{"formula": "tetragonal Co3MnNi3Pt", "sg": "P4mm", "xc": "PET-OMat-S (machine-learned potential)", "bulk modulus [GPa]": 165}
{"formula": "tetragonal TlInTe2", "sg": "I4/mcm", "case": "-1% biaxial strain in the (100) plane", "xc": "PBEsol", "energy relative to the unstrained cell [meV/atom]": 1.198, "mean in-plane stress, positive in tension [GPa]": -0.603}
{"formula": "tetragonal CdSnTe4Zn2", "sg": "I-4", "xc": "r²SCAN", "mean electron mass [m_e]": 0.23}
{"formula": "Ag3BiSe4", "sg": "I-42m", "xc": "r²SCAN", "calculated band gap [eV]": 0.0}
{"formula": "PbLaFeSnO6", "sg": "Pc", "xc": "vdW-DF-cx", "remark": "not the ground state", "largest spin moment on one atom [μB]": 3.986}
{"formula": "Cs2Rb2HgSb2", "sg": "R-3m", "xc": "LDA", "elastic constant C13 [GPa]": 9.78, "elastic constant C33 [GPa]": 42.39, "elastic constant C44 [GPa]": 2.45, "Poisson's ratio (Hill average)": 0.355, "longitudinal speed of sound in a polycrystal [km/s]": 2.273, "transverse speed of sound in a polycrystal [km/s]": 1.078}
{"formula": "rhombohedral elemental selenium", "sg": "R-3m", "case": "at 8 GPa", "lab value": "Se (P21/c) at ambient pressure: volume = 28.47 Å³/atom (173 K, diffraction)", "xc": "HSE06+D3(BJ)", "volume [Å³/atom]": 20}
{"formula": "Co2NiAl3", "sg": "P3m1", "xc": "EAM (force field)", "volume [Å³/atom]": 14}
{"formula": "rhombohedral Ag2AuGaLa4", "sg": "R-3m", "xc": "SevenNet-l3i5 (machine-learned potential)", "shear modulus (Hill average) [GPa]": 13.73, "Young's modulus (Hill average) [GPa]": 37.85, "elastic constant C11 [GPa]": 71.87, "elastic constant C12 [GPa]": 42.73, "elastic constant C13 [GPa]": 40.32, "elastic constant C33 [GPa]": 75.99}
{"formula": "cubic CuMn4Te8", "sg": "F-43m", "xc": "PET-OMat-S (machine-learned potential)", "bulk modulus [GPa]": 33}
{"formula": "Y3MnAl3Sn2", "sg": "P-62m", "xc": "PBEsol", "energy of formation [eV/atom]": -0.6}
{"formula": "orthorhombic AgCoCu2", "sg": "Pmm2", "xc": "HSE06", "net moment [μB/atom]": 0.5}